## low cristobalite (silica)
rigid-ion Morse (force field) results
mean atomic volume: 13.3 Å³/atom
measured: volume = 14.11 Å³/atom (10 K, diffraction)

## CsNaZn2As2 (P4mm)
r2SCAN results
hole eff. mass (directional harmonic avg.): 0.421 m_e

## Ga2AlInPAs3 (Pmm2), 2 + 2 superlattice
MACE-MPA-0 (machine-learned potential) results
mean atomic volume: 24.3 Å³/atom

## TiZrGe (P4/nmm)
r2SCAN results
density: 6.459 g/cm³
mean nearest-neighbor separation: 2.742 Å
unit cell dimension a: 3.829 Å
unit-cell edge length c: 7.425 Å
mean nearest-neighbour (NN) distance of zirconium for a coordination number of 5: 2.812 Å